Calculated properties

Calculations on Ba2Cu2BiAs (P-6m2) (P-6m2 order with 0% unlike pairs) with PBEsol yield a volume of 27.2 Å³/atom.
Calculations on CoS (P42/mmc) with PBEsol yield a volume of 13.9 Å³/atom. Experiment gives CoS (P63/mmc) a volume of 12.66 Å³/atom (diffraction).
With PBEsol, we obtain for Co2PtMn (Pmmm) a lattice constant a of 2.573 Å, a lattice constant b of 3.508 Å, a lattice constant c of 5.162 Å, a density of 13.11 g/cm³ and a mean distance to the nearest neighbour of 2.440 Å.
Calculations on rock-salt TaC (Fm-3m) (-0.8% biaxial strain in the (001) plane) with PBEsol yield a lowest optical phonon at the zone centre (negative if imaginary) of 552.7 cm⁻¹.
Calculations on HAlSeO5 (C2/c) (fixed HAlSO5 cell) with HSE06+BSE yield a binding energy of the lowest direct exciton of 1.369 eV and a refractive index at 589 nm with excitons of 1.763.
With AM05, we obtain for MgSn2Bi2 (R-3m) an elastic constant C33 of 50.84 GPa, an elastic constant C44 of 28.82 GPa, a Poisson's ratio (Hill average) of 0.312, a longitudinal speed of sound in a polycrystal of 2.997 km/s, a transverse speed of sound in a polycrystal of 1.568 km/s and an elastic Debye temperature of 168.3 K.
Calculations on Hf4Ru3Co (Pmmm) with LDA yield a computed band gap of 0.00 eV.
Calculations on NbWRu2Ni4Si10 (C2) (at 1.5 GPa) with PBEsol yield a volume of 14.1 Å³/atom.
Calculations on LaZrNbO6 (P-31c) (fixed LaTiNbO6 cell) with HSE06 yield a computed band gap of 5.37 eV.
With HSE06, we obtain for In2GaBNP3 (P1) (+1% biaxial strain in the (010) plane) a longest distance from In to its first shell of neighbours of 2.672 Å and a strain normal to the (010) plane of -0.687 %.
With r2SCAN+D3(BJ), we obtain for CClN (I4mm) (at 4 GPa) a lowest optical phonon at the zone centre (negative if imaginary) of 196.9 cm⁻¹.
With PBEsol+SOC, we obtain for Sr2CoGe (R3m) (+1% [0001] uniaxial strain) a volume of 30.0 Å³/atom.